Crystal & Space group & experiment & Functional & Remark & Result \\
\hline
AgCuHgI4 & P222 & - & PBE+D3 & doubtful & electron effective mass m* 0.30 m_e \\
rocksalt AgF & Fm-3m & volume 14.89 Å³/atom (diffraction) & PBE & - & cell volume per atom 15.8 Å^3/atom \\